Simulation summary

Crystal, Symmetry, Case, Functional, Remark, Result, measured
ordered Mg0.25Cd0.75Po, "I-42m, #121", "substitutional In impurity at the Mg site, site fraction 1/4", r²SCAN, "doubtful: the moment doesn't fit the electron count, so bands are partly filled on this k-mesh", total magnetization of the cell 0.502 μ_B; highest spin moment of any atom 0.082 μ_B, -
Sn2Pt, "P2_1/c, #14", "(010)-oriented surface, 13.1-Å-thick slab", HISS, doubtful: it includes the strain energy of another functional's geometry, surface energy 0.87 J m⁻², -
HfTiS3Se, P-1, "Zr substituting for Hf (site 1 of 2), 1 in 4", HSE06+D3(BJ), "doubtful: the cells may differ in a second way, such as a distortion that only some of them made, so their differences needn't come from the stated change", theoretical largest eigenvalue gap in the neighborhood of the Fermi level 0.740 eV; theoretical E_LUMO − E_HOMO 0.740 eV, -
Pt2B, "P6_3/mmc, #194", "substitutional Cl impurity at the B site, site fraction 1/8", GGA-PBEsol, -, energy of substitution 3.68 eV, -
Zn4AuPt3, "P4/mmm, #123", "(110)-oriented surface, 6.0-Å-thick slab", r2SCAN+SOC, -, theoretical energy band gap 0.00 eV, -
InGa2N3, Pmn21, "Sn substituting for In, 1 in 4", r²SCAN, -, a 3.294 Å; cell length b 10.05 Å; c 4.647 Å; average bond length at the dopant site (4 nearest neighbors) 2.100 Å; lattice volume change on a per-atom basis 0.853 %, -
Al3Mg2B10, "P6/mmm, #191", -, HSE, -, heat of formation -0.15 eV atom⁻¹, -
MoW2Ta, "Fm-3m, #225", "neutral Ta monovacancy, 32-atom simulation cell, with respect to the elemental phases", r²SCAN, -, E_f 4.60 eV, -
MgRbBO3, "P2_13, #198", "neutral Mg monovacancy, 24 atoms per supercell", HSE12s, -, theoretical largest eigenvalue gap in the neighborhood of the Fermi level 4.641 eV; theoretical E_LUMO − E_HOMO 0.123 eV; total magnetization of the cell 2 μ_B; highest spin moment of any atom 0.440 μ_B, -
Al8Cu2IrRu, "C222, #21", "neutral Cu antisite on the Al site (next to 11 Al, 2 Cu and 2 Ru), 36 atoms per supercell", r²SCAN, -, mean outward displacement of first-shell atoms from the defect site -0.029 Å; maximum atomic displacement in the host lattice 0.140 Å, -
FeRaLiF6, "P312, #149", "(11-20)-oriented surface, 10.6-Å-thick slab", HSE, -, E_vac − E_VBM 9.06 eV, -
BaNiO3, P63mc, "Ti substituting for Ni, 1 in 6", GGA-PBEsol, -, theoretical largest eigenvalue gap in the neighborhood of the Fermi level 1.207 eV; theoretical E_LUMO − E_HOMO 1.207 eV, -
CuSc3, "Pnma, #62", -, HSE, -, theoretical energy band gap 0.00 eV, -
chalcopyrite cadmium silicon phosphide, -, "substitutional Na impurity at the Cd site, site fraction 1/8", GGA-PBEsol, -, energy of substitution 1.12 eV, -
PtTi, "P4/mmm, #123", -, PET-MAD-S 1.6 (machine-learned potential), -, atomic volume 15.3 Å^3/atom, PtTi (Pm-3m): volume 16.26 Å³/atom (diffraction)
IrW3Ta4, "Pmmm, #47", -, r²SCAN, -, heat of formation -0.27 eV atom⁻¹, -
Al2S2ClBr, Cm, "N substituting for S (site 2 of 2), 1 in 12", r2SCAN+rVV10, -, total magnetization of the cell 1 μ_B; highest spin moment of any atom 0.604 μ_B, -
Sc5Ge3, "P6_3/mcm, #193", "substitutional Ti impurity at the Sc site (8-fold site), site fraction 1/20", r²SCAN, -, energy of substitution 0.56 eV, -
ScHf5C6, C2/m, -, optB88-vdW, -, DOS within ~0.4 eV of EF 0.229 states/eV per atom, -
Sn4S3Se2Te3, P3m1, "neutral S-on-Sn antisite (site 2 of 4), 36-atom cell, from the pure elements", rVV10, -, E_f 1.13 eV, -
BiSb3Se6, "Cm, #8", "substitutional Cd impurity at the Sb site (site 3 of 3), site fraction 1/9", GGA-PBEsol, -, theoretical E_LUMO − E_HOMO 0.000 eV, -
Ba3Rh, Cmcm, "(100) surface, 10.6 Å film", r²SCAN, -, E_vac − EF 2.32 eV, -
Ni5Co4, "I4/mmm, #139", "(001)-oriented surface, 6.9-Å-thick slab", GGA-PBEsol, -, total magnetic moment per atom 1.17 μB/atom, -
In7As6Sb, P1, "Te substituting for As (site 5 of 6), 1 in 12", HSE, -, theoretical E_LUMO − E_HOMO 0.000 eV, -